Calculated properties

When Cd1 Pb1 Se2 [P3m1] is calculated with GW (G0W0 from HSE06), the computed lowest direct band-gap energy E_dir is 2.035 eV.
When Ce2FeNiN [P4/mmm] is calculated with MACE-MPA-0 (machine-learned potential), the Hill shear modulus is 22.40 GPa, the Young's modulus (Voigt–Reuss–Hill average) is 61.66 GPa, the C11 is 139.1 GPa, the C12 is 62.54 GPa, the C13 is 43.04 GPa and the C33 is 175.1 GPa.
We ran r2SCAN+rVV10 on C4H10Cl2N10Zn [C2/c] and found that its a-axis lattice constant is 13.18 angstrom, its lattice parameter b is 9.523 angstrom, its unit cell dimension c is 10.83 angstrom, its crystal density is 1.945 g/cm3, its mean nearest-neighbour (NN) spacing is 1.249 angstrom and its conventional-cell β is 122.8 degrees. As measured, it has a = 13.358, b = 9.694, c = 10.999 Å (single crystal, 120 K, single-crystal X-ray diffraction, on the paper's own axes).
When Pt7 Ta1 [C2/m] is calculated with r²SCAN, the density of states within about 0.2 eV of the Fermi energy is 0.697 states/eV per atom.
When Au9 Ga2 Zn1 [P4/mmm] is calculated with PET-OMat-S (machine-learned potential), the lowest Γ-point phonon frequency excluding acoustic modes (imaginary reported as negative) is 15.23 cm-1.
We ran LDA on Ca1 In3 [Pm-3m] (fixed CaPb3 cell) and found that its computed VBM–CBM gap is 0.00 eV.
We ran optPBE-vdW on Bi1 S1 Sc1 [P4/nmm] and found that its volume is 24.2 Å³ per atom.
When As1 Li3 O4 [P-43n] (-3% biaxial strain parallel to (001)) is calculated with HSE, the volume is 9.8 Å³ per atom.
When Si3 Ti2 V1 [Amm2] (+1% equibiaxial strain in (010), other strain components zero) is calculated with LDA (VWN), the density of states within about 0.2 eV of the Fermi energy is 0.676 states/eV per atom.
When Ga1 O6 Sc1 W1 [P-31c] is calculated with GGA-PBEsol (remark: without LO-TO splitting), the highest optical phonon frequency at Γ is 801 cm-1.
When Co5 Ir2 [R-3m] (+2.25% equibiaxial strain in (0001), other strain components zero) is calculated with EV93, the density of states within about 0.2 eV of the Fermi energy is 1.231 states/eV per atom, the spin polarization P close to the Fermi level is -48.63 % and the maximum spin magnetic moment on a single atom is 1.863 μB.
We ran GGA-PBEsol on NiHgF6 [R-3] and found that its electron band mass is 2.98 m_e.
When rhombohedral BiAlO3 [R3c] (+2% biaxial strain parallel to (10-10)) is calculated with HSE, the computed lowest direct band-gap energy E_dir is 4.162 eV, the directionally averaged hole effective mass (harmonic mean) is 1.407 m_e, the strain energy is 5.175 meV/atom and the avg. in-plane stress (+ = tension) is 3.853 GPa.
We ran SevenNet-l3i5 (machine-learned potential) on Hf3 N6 Nb1 Ta2 [P3m1] and found that its lowest Γ-point phonon frequency excluding acoustic modes (imaginary reported as negative) is 54.65 cm-1.
We ran HSE on Ag3 Mn3 S8 V1 [R-3m] and found that its maximum spin magnetic moment on a single atom is 3.965 μB.
When ZrTiFe2Ir2In2 [P-4m2] is calculated with PET-OMat-S (machine-learned potential), the Hill shear modulus is 72.81 GPa, the Young's modulus (Voigt–Reuss–Hill average) is 189.4 GPa, the C11 is 266.4 GPa, the C12 is 83.60 GPa, the C13 is 124.7 GPa and the C33 is 228.9 GPa.
When TiPtO4 [P2/m] is calculated with HSE (remark: doubtful), the computed lowest direct band-gap energy E_dir is 1.347 eV.
When Ta4Ru3 [P6/mmm] is calculated with MACE-MPA-0 (machine-learned potential), the Hill shear modulus is 49.68 GPa, the Young's modulus (Voigt–Reuss–Hill average) is 139.2 GPa, the C11 is 347.7 GPa, the C12 is 215.1 GPa, the C13 is 172.0 GPa and the C33 is 311.9 GPa.
We ran HSEsol on Hg1 Mg2 S5 Zn2 [I-4m2] and found that its computed VBM–CBM gap is 2.45 eV.
We ran r²SCAN on Ba2 La1 O6 Rh1 [C2/m] and found that its volume is 15.6 Å³ per atom.
We ran LDA on Cr1 I6 Na3 [P-31c] and found that its net spin moment is 0.30 μ_B/atom.
When Hf4VCN4 [I4mm] is calculated with MS0 (remark: doubtful: the cell isn't fully relaxed), the computed VBM–CBM gap is 0.00 eV.
When B2 Ir3 Pu1 [P6/mmm] is calculated with LDA (remark: without LO-TO splitting), the highest optical phonon frequency at Γ is 666 cm-1.
We ran HSE on Ge2 Ru1 V5 [P-4m2] (-2.4% uniaxial deformation along [100]) and found that its computed VBM–CBM gap is 0.00 eV.